Simulation summary

Compound; Space group; Functional; Remark; Result; measured
chromium boride (Cr5B2); Cmmm; DFT-r2SCAN; -; "maximum magnetic moment on an individual atom 2.03 μ_B; saturation magnetization 0.07 T; abs(P(EF)) 27 %; ferromagnetic stabilization energy relative to the lowest competing magnetic order -106 meV per magnetic atom"; -
MgTa2Mn; C2/m; DFT-r2SCAN; -; "maximum magnetic moment on an individual atom 3.40 μ_B; saturation magnetization 0.00 T; abs(P(EF)) 0.00 %; ferromagnetic stabilization energy relative to the lowest competing magnetic order -177 meV per magnetic atom"; -
Ti2AsF; R-3m; r²SCAN+rVV10; the magnetic order is undecided; "maximum magnetic moment on an individual atom 0.49 μ_B; saturation magnetization 0.00 T; abs(P(EF)) 0.00 %; ferromagnetic stabilization energy relative to the lowest competing magnetic order 0.0 meV per magnetic atom"; -
ZrFe2Co2Al8; P4/nmm; DFT-r2SCAN; -; "maximum magnetic moment on an individual atom 2.16 μ_B; saturation magnetization 0.00 T; abs(P(EF)) 0.00 %; ferromagnetic stabilization energy relative to the lowest competing magnetic order -7 meV per magnetic atom"; -
manganese indium titanium telluride (Mn2InTiTe5); P3; r²SCAN+rVV10; the magnetic order is undecided; "maximum magnetic moment on an individual atom 4.42 μ_B; saturation magnetization 0.09 T; abs(P(EF)) 9 %; ferromagnetic stabilization energy relative to the lowest competing magnetic order -205 meV per magnetic atom"; -
copper gallium oxide (Cu3GaO6); Ibca; r²SCAN+U; -; "maximum magnetic moment on an individual atom 0.91 μ_B; saturation magnetization 0.00 T; ferromagnetic stabilization energy relative to the lowest competing magnetic order -12.9 meV per magnetic atom"; -
platinum chromium titanium oxide (Pt2CrTiO6); P31m; r²SCAN+U; the magnetic order is undecided; "maximum magnetic moment on an individual atom 2.42 μ_B; saturation magnetization 0.00 T; abs(P(EF)) 4 %; ferromagnetic stabilization energy relative to the lowest competing magnetic order -22 meV per magnetic atom"; -
MnFe6In3GaTiO18; Pc; r²SCAN+U; the magnetic order is undecided; "maximum magnetic moment on an individual atom 4.24 μ_B; saturation magnetization 0.00 T; ferromagnetic stabilization energy relative to the lowest competing magnetic order -164 meV per magnetic atom"; -
PbFe4O7; P21/m; DFT-HSE06; -; "maximum magnetic moment on an individual atom 3.97 μ_B; saturation magnetization 0.00 T; ferromagnetic stabilization energy relative to the lowest competing magnetic order -261 meV per magnetic atom"; -
CrWO4; C2/m; r²SCANh; -; "maximum magnetic moment on an individual atom 2.40 μ_B; saturation magnetization 0.00 T; ferromagnetic stabilization energy relative to the lowest competing magnetic order -26 meV per magnetic atom"; -
Nb8Fe7IrSb8; Imm2; DFT-r2SCAN; the magnetic order is undecided; "maximum magnetic moment on an individual atom 1.37 μ_B; saturation magnetization 0.03 T; abs(P(EF)) 37 %"; -
Cr2SiBi; C2/m; r²SCAN+rVV10; -; "maximum magnetic moment on an individual atom 2.97 μ_B; saturation magnetization 0.00 T; abs(P(EF)) 3 %"; -
gallium chromium telluride (Ga3CrTe6); P21/m; r²SCAN+rVV10; the magnetic order is undecided; "maximum magnetic moment on an individual atom 3.21 μ_B; saturation magnetization 0.12 T; abs(P(EF)) 66 %; ferromagnetic stabilization energy relative to the lowest competing magnetic order 1 meV per magnetic atom"; -
Ti5C2S; P63/mmc; DFT-r2SCAN; -; "maximum magnetic moment on an individual atom 1.03 μ_B; saturation magnetization 0.00 T; abs(P(EF)) 0.00 %; ferromagnetic stabilization energy relative to the lowest competing magnetic order -38 meV per magnetic atom"; -
MnPoO3; Pnma; r²SCAN+U; -; "maximum magnetic moment on an individual atom 4.23 μ_B; saturation magnetization 0.00 T; ferromagnetic stabilization energy relative to the lowest competing magnetic order -27 meV per magnetic atom"; -
Cs5BaMg6Mn6Bi12; Pmm2; DFT-r2SCAN; -; "maximum magnetic moment on an individual atom 4.38 μ_B; saturation magnetization 0.29 T; abs(P(EF)) 100 %; ferromagnetic stabilization energy relative to the lowest competing magnetic order 54 meV per magnetic atom"; -
calcium iron indium oxide (CaFeIn3O4); Cm; DFT-r2SCAN; -; "maximum magnetic moment on an individual atom 2.89 μ_B; abs(P(EF)) 32 %"; -
cesium iron oxide (CsFeO2); Ima2; r²SCAN+U; -; "maximum magnetic moment on an individual atom 3.67 μ_B; saturation magnetization 0.00 T; ferromagnetic stabilization energy relative to the lowest competing magnetic order -359 meV per magnetic atom"; CsFeO2 (Pbca): ordered moment = 3.9 μB (for Fe, neutron powder diffraction)
erbium manganese ruthenium boride (Er2Mn3Ru4B6); R-3m; DFT-r2SCAN; 4f moments left out; "maximum magnetic moment on an individual atom 3.80 μ_B; saturation magnetization 0.00 T; abs(P(EF)) 0.00 %; ferromagnetic stabilization energy relative to the lowest competing magnetic order -92 meV per magnetic atom"; -
lithium iron selenide (LiFeSe2); Pna21; r²SCAN+rVV10; -; "maximum magnetic moment on an individual atom 3.49 μ_B; saturation magnetization 0.00 T; ferromagnetic stabilization energy relative to the lowest competing magnetic order -451 meV per magnetic atom"; -
copper iron oxide (Cu8Fe2O7); C2; r²SCAN+U; -; "maximum magnetic moment on an individual atom 3.64 μ_B; saturation magnetization 0.00 T; ferromagnetic stabilization energy relative to the lowest competing magnetic order -230 meV per magnetic atom"; -
Sr4CaTi4VN10; P21/m; DFT-r2SCAN; -; "maximum magnetic moment on an individual atom 0.50 μ_B; saturation magnetization 0.00 T; abs(P(EF)) 0.00 %; ferromagnetic stabilization energy relative to the lowest competing magnetic order -25 meV per magnetic atom"; -
Mo2MnB4; Immm; DFT-r2SCAN; -; "maximum magnetic moment on an individual atom 3.22 μ_B; saturation magnetization 0.00 T; abs(P(EF)) 0.00 %; ferromagnetic stabilization energy relative to the lowest competing magnetic order -99 meV per magnetic atom"; -
nickel chromium osmium oxide (Ni2CrOsO6); R-3; r²SCAN+U; -; "maximum magnetic moment on an individual atom 2.36 μ_B; saturation magnetization 0.45 T; ferromagnetic stabilization energy relative to the lowest competing magnetic order -129 meV per magnetic atom"; -
calcium nickel scandium oxide (CaNiScO4); P-1; r²SCAN+U; the magnetic order is undecided; "maximum magnetic moment on an individual atom 1.62 μ_B; saturation magnetization 0.15 T; ferromagnetic stabilization energy relative to the lowest competing magnetic order 0.0 meV per magnetic atom"; -
yttrium scandium phosphide (Y2Sc3P3); C2/m; r²SCAN+rVV10; the magnetic order is undecided; "maximum magnetic moment on an individual atom 0.09 μ_B; saturation magnetization 0.02 T; abs(P(EF)) 13 %"; -
Zn2CrS4; Pnnm; r²SCAN+rVV10; -; "maximum magnetic moment on an individual atom 2.60 μ_B; saturation magnetization 0.18 T; ferromagnetic stabilization energy relative to the lowest competing magnetic order 15 meV per magnetic atom"; -
Li2SrCr2Se5; P21/m; DFT-r2SCAN; the magnetic order is undecided; "maximum magnetic moment on an individual atom 2.97 μ_B; saturation magnetization 0.33 T; ferromagnetic stabilization energy relative to the lowest competing magnetic order 0.0 meV per magnetic atom"; -
nickel scandium oxide (NiSc2O5); P-1; r²SCAN+U; the magnetic order is undecided; "maximum magnetic moment on an individual atom 0.77 μ_B; saturation magnetization 0.00 T; abs(P(EF)) 77 %; ferromagnetic stabilization energy relative to the lowest competing magnetic order 0.0 meV per magnetic atom"; -
Cr-Au compound CrAu5; C2/m; DFT-r2SCAN; -; "maximum magnetic moment on an individual atom 3.81 μ_B; saturation magnetization 0.00 T; abs(P(EF)) 0.00 %; ferromagnetic stabilization energy relative to the lowest competing magnetic order -61.7 meV per magnetic atom"; -
manganese silicide (Mn3Si); I4mm; DFT-r2SCAN; -; "maximum magnetic moment on an individual atom 3.16 μ_B; saturation magnetization 0.00 T; abs(P(EF)) 0.00 %"; Mn3Si (Fm-3m): ordered moment = 0.19 μB (single crystal, for Mn, single-crystal neutron diffraction)
MoFeSi; Ama2; DFT-r2SCAN; -; "maximum magnetic moment on an individual atom 1.70 μ_B; saturation magnetization 0.00 T; abs(P(EF)) 0.00 %; ferromagnetic stabilization energy relative to the lowest competing magnetic order -7.4 meV per magnetic atom"; -